r²SCAN gives Ca3Ga4 (Immm) an average volume per atom of 24.7 Å³/atom.
r²SCAN+rVV10 predicts that ordered Hg<sub>0.5</sub>Zn<sub>0.5</sub>SnSb<sub>2</sub> (I-4) has an average volume per atom of 32.6 Å³/atom.
r²SCAN+rVV10 predicts that GaCuGeTe<sub>4</sub> (I-4) has an average volume per atom of 29.0 Å³/atom.
r²SCANh predicts that ordered In<sub>0.25</sub>Ga<sub>0.75</sub>N (Cm) has an average volume per atom of 12.3 Å³/atom.
optB86b-vdW gives CdSb<sub>2</sub>F<sub>8</sub> (C2/m) an average volume per atom of 15.8 Å³/atom.
r²SCAN+U gives MgNiP2O7 (C2) an average volume per atom of 10.6 Å³/atom.
r²SCAN predicts that Hf2PbC (P63/mmc) has an average volume per atom of 17.9 Å³/atom.
r²SCAN+rVV10 predicts that In3GaSb4 (P-43m) has an average volume per atom of 31.5 Å³/atom.
As measured, Al6Sr2O11 (Pnnm) has a volume of 11.84 Å³/atom (diffraction). PBE0 gives Al<sub>6</sub>Sr<sub>2</sub>O<sub>11</sub> (Pnnm) an average volume per atom of 11.8 Å³/atom.
HSE06 predicts that AlCuGeTe<sub>4</sub> (I-4) has an average volume per atom of 29.7 Å³/atom.
r²SCAN predicts that Al<sub>2</sub>Ag<sub>10</sub>Ca (Fmmm) has an average volume per atom of 18.4 Å³/atom.
HSE06 gives stannite-type GaZn<sub>2</sub>CuSe<sub>4</sub> an average volume per atom of 22.7 Å³/atom.
r²SCAN gives Hf<sub>4</sub>O (Cmce) an average volume per atom of 18.2 Å³/atom.
r²SCAN gives Mn3CrSe6 (R-3) an average volume per atom of 21.2 Å³/atom.
r²SCAN+rVV10 predicts that InSn2I5 (I4/mcm) has an average volume per atom of 36.6 Å³/atom.
r²SCAN gives YSc2Rh (Pnma) an average volume per atom of 23.3 Å³/atom.
HSE06 predicts that GaBa<sub>3</sub>SbO<sub>7</sub> (I4mm) has an average volume per atom of 15.0 Å³/atom.
r²SCAN gives Cs2Hf(BO3)2 (R-3m) an average volume per atom of 15.9 Å³/atom.
r²SCAN+rVV10 gives Sr5Si2Bi (I4/mcm) an average volume per atom of 33.5 Å³/atom.
r²SCAN gives GaZnCu<sub>2</sub> (Fm-3m) an average volume per atom of 12.7 Å³/atom.
r²SCAN predicts that Fe<sub>2</sub>ThSiC (Cmcm) has an average volume per atom of 14.9 Å³/atom.
r²SCAN+rVV10 predicts that BaPdS2 (Cmcm) has an average volume per atom of 25.3 Å³/atom.
r²SCAN gives Ta6Zn7 (R-3m) an average volume per atom of 15.3 Å³/atom.
r²SCAN gives ordered InSe<sub>0.75</sub>S<sub>0.25</sub> (P6<sub>3</sub>mc) an average volume per atom of 30.0 Å³/atom.